Computed values

We ran v2-sregTM on 3C-Ag (uniaxial strain ∥ [111]: +1.6%) and found that its electronic DOS in a window of about ±0.2 eV centered on the Fermi energy is 0.270 states/eV per atom, its average electron speed at the Fermi level is 13.98 10⁵ m/s, its Drude ħω_p (rms average over x, y and z) is 9.027 eV, its ħω_p,ab is 9.049 eV, its bare c-axis plasma frequency ωp,c is 8.983 eV and its orientationally averaged ρλ figure of merit is 8.610 10⁻¹⁶ Ω m². In experiments on unstrained Ag (Fm-3m), the plasma energy is 9.1 eV (Drude, interband term separate), the plasma energy is 9.01 eV (Drude fit by eye to infrared optical constants) and the plasma energy is 9.12 eV (Drude model). We ran r2SCAN+SOC on WGe2 in I4/mmm (-0.75% uniaxial strain along [100]) and found that its electronic DOS in a window of about ±0.2 eV centered on the Fermi energy is 0.221 states/eV per atom, its average electron speed at the Fermi level is 4.541 10⁵ m/s, its strain energy is 0.816 meV per atom and its uniaxial stress σ (positive in tension) is -2.262 GPa. We ran r²SCAN on Ca3AuN in Pm-3m and found that its electronic DOS in a window of about ±0.2 eV centered on the Fermi energy is 0.499 states/eV per atom. When Ba3MgO in Pm-3m is calculated with SCAN, the electronic DOS in a window of about ±0.2 eV centered on the Fermi energy is 0.900 states/eV per atom. We ran GGA-PBEsol on NbVMo2 in P4/mmm and found that its electronic DOS in a window of about ±0.2 eV centered on the Fermi energy is 0.667 states/eV per atom, its average electron speed at the Fermi level is 6.837 10⁵ m/s, its Hill shear modulus is 84.19 GPa, its VRH Young's modulus is 225.6 GPa, its stiffness matrix element C11 is 342.9 GPa and its stiffness matrix element C12 is 213.8 GPa. We ran MGGAC on FePdCu2 in P4mm, No. 99 and found that its electronic DOS in a window of about ±0.2 eV centered on the Fermi energy is 0.510 states/eV per atom, its average electron speed at the Fermi level is 4.874 10⁵ m/s, its degree of spin polarisation around EF is -44.41 % and its largest atomic spin magnetic moment is 3.193 Bohr magnetons. We ran HSE12s on MgMoIr2 in P4/mmm and found that its electronic DOS in a window of about ±0.2 eV centered on the Fermi energy is 0.403 states/eV per atom and its average electron speed at the Fermi level is 8.127 10⁵ m/s. When CuAl7 in Fm-3m, No. 225 (in the AgAl7 lattice) is calculated with rev-vdW-DF2 (remark: doubtful), the electronic DOS in a window of about ±0.2 eV centered on the Fermi energy is 0.311 states/eV per atom.